Simulation summary

Within HSE06, MgCdSeTe (R3m) (+1% biaxial strain in the (10-10) plane) is found to have a length of lattice vector c of 21.98 Å, a ρ_calc of 4.577 g/cc, an average nearest-neighbor distance of 2.691 Å, a minimum first-shell coordination distance d_min of Cd of 2.677 Å, a longest Cd bond length in the first coordination shell of 2.796 Å and a lattice strain Δd/d0 of the (10-10) planes of -0.939 %.

Within r2SCAN, Sc4PdCu2Ga (R-3m) (-0.5% (11-20) biaxial strain) is found to have a length of lattice vector c of 22.69 Å, a ρ_calc of 5.689 g/cc, an average nearest-neighbor distance of 2.810 Å, a minimum first-shell coordination distance d_min of Cu of 2.801 Å, a longest Cu bond length in the first coordination shell of 3.317 Å and a lattice strain Δd/d0 of the (11-20) planes of 0.404 %.

Within r2SCAN, IrCu5 (R32) (-1.5% (10-10) biaxial strain) is found to have a length of lattice vector c of 12.48 Å, a ρ_calc of 11.84 g/cc, an average nearest-neighbor distance of 2.543 Å, a minimum first-shell coordination distance d_min of Ir of 2.554 Å, a longest Ir bond length in the first coordination shell of 2.602 Å and a lattice strain Δd/d0 of the (10-10) planes of 1.784 %.

Within r2SCAN, Tl3TeO3F3 (R3) is found to have a length of lattice vector c of 17.55 Å, a ρ_calc of 7.338 g/cc and an average nearest-neighbor distance of 2.163 Å.

Within HSE06, Li2TlAsS4 (I-42m) (+0.5% (100) biaxial strain) is found to have a length of lattice vector c of 8.381 Å, a ρ_calc of 3.816 g/cc, an average nearest-neighbor distance of 2.386 Å, a minimum first-shell coordination distance d_min of Tl of 3.163 Å, a longest Tl bond length in the first coordination shell of 3.435 Å and a lattice strain Δd/d0 of the (100) planes of -0.411 %.

Within PBEsol, Ti2CrIr2CuGa2 (P-4m2) (+1% strain applied along the [100] axis) is found to have a length of lattice vector c of 5.989 Å, a ρ_calc of 11.16 g/cc, an average nearest-neighbor distance of 2.590 Å, a minimum first-shell coordination distance d_min of Cu of 2.592 Å, a longest Cu bond length in the first coordination shell of 2.631 Å and a ⟨ε⊥⟩ of -0.315 %.

As measured, unstrained UPtIn (Fe2P type, P-62m) has c = 4.055 Å. Within PBEsol, UPtIn (P-62m) (+4.5% biaxial strain in the (10-10) plane) is found to have a length of lattice vector c of 4.314 Å, a ρ_calc of 14.01 g/cc, an average nearest-neighbor distance of 2.815 Å, a minimum first-shell coordination distance d_min of U of 2.941 Å, a longest U bond length in the first coordination shell of 3.439 Å and a lattice strain Δd/d0 of the (10-10) planes of -5.261 %.

Experiment gives unstrained NaTbSe2 (NaFeO2 type, R-3m) a = 4.142, c = 20.8 Å. Within PBEsol, NaTbSe2 (R-3m) (-1.5% biaxial strain in the (11-20) plane) is found to have a length of lattice vector c of 20.32 Å, a ρ_calc of 5.729 g/cc, an average nearest-neighbor distance of 2.860 Å, a minimum first-shell coordination distance d_min of Se of 2.831 Å, a longest Se bond length in the first coordination shell of 2.992 Å and a lattice strain Δd/d0 of the (11-20) planes of 0.823 %.

Experiment gives unstrained LaCuO2 (delafossite, R-3m) a = 3.833, c = 17.092 Å. Within HSE06, delafossite LaCuO2 (+3% (11-20) biaxial strain) is found to have a length of lattice vector c of 17.55 Å, a ρ_calc of 5.196 g/cc, an average nearest-neighbor distance of 1.993 Å, a minimum first-shell coordination distance d_min of Cu of 1.840 Å, a longest Cu bond length in the first coordination shell of 1.840 Å and a lattice strain Δd/d0 of the (11-20) planes of -2.355 %.

C14H12F4At2N2 (P2_1/c) was studied in HSE06+D3 (remark: doubtful: two programs disagree under rVV10), where its length of lattice vector c equals 13.83 Å.

Within PBEsol, GaSeF (P63mc) (remark: doubtful) is found to have a length of lattice vector c of 7.225 Å.

In experiments on unstrained MgC2 (P42/mnm), a = 3.934, c = 5.021 Å (powder, diffraction). In experiments on unstrained MgC2 (tetragonal, P42/mnm), the density is 2.07 g/cm³. magnesium acetylide (P4_2/mnm) (-1.5% (100) biaxial strain) was studied in HSE06, where its length of lattice vector c equals 4.868 Å, its ρ_calc equals 2.136 g/cc, its average nearest-neighbor distance equals 1.548 Å, its minimum first-shell coordination distance d_min of C equals 1.244 Å, its longest C bond length in the first coordination shell equals 1.244 Å and its lattice strain Δd/d0 of the (100) planes equals 1.703 %.

Ir2NiSi2 (P3m1) was studied in r2SCAN (remark: doubtful), where its length of lattice vector c equals 12.34 Å.

Within r2SCAN, Cs2Lu2Bi2S (I4/mmm) (+0.8% uniaxial strain along [100]) is found to have a length of lattice vector c of 19.81 Å, a ρ_calc of 6.619 g/cc, an average nearest-neighbor distance of 3.072 Å, a minimum first-shell coordination distance d_min of S of 2.585 Å, a longest S bond length in the first coordination shell of 2.610 Å and a ⟨ε⊥⟩ of -0.154 %.

CsRb2ReO4 (I-4) (-3.6% strain applied along the [110] axis) was studied in PBEsol, where its length of lattice vector c equals 8.367 Å, its ρ_calc equals 5.304 g/cc, its average nearest-neighbor distance equals 2.199 Å, its minimum first-shell coordination distance d_min of O equals 1.829 Å, its longest O bond length in the first coordination shell equals 1.834 Å and its ⟨ε⊥⟩ equals 1.839 %.

ZnGa2SnO6 (R3) (+3% strain applied along the [11-20] axis) was studied in HSE06, where its length of lattice vector c equals 13.68 Å, its ρ_calc equals 6.570 g/cc, its average nearest-neighbor distance equals 1.953 Å, its minimum first-shell coordination distance d_min of Zn equals 2.023 Å, its longest Zn bond length in the first coordination shell equals 2.328 Å and its ⟨ε⊥⟩ equals -0.890 %.

Within r2SCAN+D3(BJ), ZrSn2Te6 (P-3m1) (remark: doubtful: two programs disagree under rev-vdW-DF2) is found to have a length of lattice vector c of 20.16 Å.

As measured, C2H10N2O5 (P21212) has a = 8.027, b = 10.298, c = 3.816 Å (diffraction, on the paper's own axes). Within r2SCAN+D3(BJ), oxammite (C2H10N2O5) (at p = 4 GPa) (remark: doubtful: two programs disagree under rVV10) is found to have a length of lattice vector c of 3.311 Å.

Within r2SCAN, barium hexafluoroiridate(IV) (R-3m) (-1.5% strain applied along the [11-20] axis) is found to have a length of lattice vector c of 7.280 Å, a ρ_calc of 6.297 g/cc, an average nearest-neighbor distance of 2.052 Å, a minimum first-shell coordination distance d_min of Ir of 1.945 Å, a longest Ir bond length in the first coordination shell of 1.957 Å and a ⟨ε⊥⟩ of 0.560 %.

Within r2SCAN, WRh2Al (P4/mmm) (+2% (100) biaxial strain) is found to have a length of lattice vector c of 7.115 Å, a ρ_calc of 12.10 g/cc, an average nearest-neighbor distance of 2.640 Å, a minimum first-shell coordination distance d_min of W of 2.765 Å, a longest W bond length in the first coordination shell of 2.878 Å and a lattice strain Δd/d0 of the (100) planes of -1.088 %.

In experiments on UCaO4 (R-3m), a = 3.88, c = 17.5 Å. rhombohedral UCaO4 was studied in r2SCAN (remark: doubtful: two programs disagree under PBEsol), where its length of lattice vector c equals 17.62 Å.

K6Fe2O5 (Cm) (+1.6% uniaxial strain along [001]) was studied in HSE06, where its length of lattice vector c equals 6.807 Å and its ρ_calc equals 2.657 g/cc.

Experimentally, unstrained ScAgSe2 (orthorhombic, AgErSe2 type, P212121) has a density of 5.33 g/cm³ (X-ray density). Within HSE06, ScAgSe2 (P-3m1) (+0.75% biaxial strain in the (10-10) plane) is found to have a length of lattice vector c of 6.724 Å, a ρ_calc of 5.834 g/cc, an average nearest-neighbor distance of 2.757 Å, a minimum first-shell coordination distance d_min of Ag of 2.875 Å, a longest Ag bond length in the first coordination shell of 2.910 Å and a lattice strain Δd/d0 of the (10-10) planes of -0.625 %.

Within r2SCAN, Ca2Cu2ZnO2S2 (I4/mmm) (-1.5% (100) biaxial strain) is found to have a length of lattice vector c of 16.82 Å, a ρ_calc of 4.763 g/cc, an average nearest-neighbor distance of 2.246 Å, a minimum first-shell coordination distance d_min of O of 1.930 Å, a longest O bond length in the first coordination shell of 1.980 Å and a lattice strain Δd/d0 of the (100) planes of 1.049 %.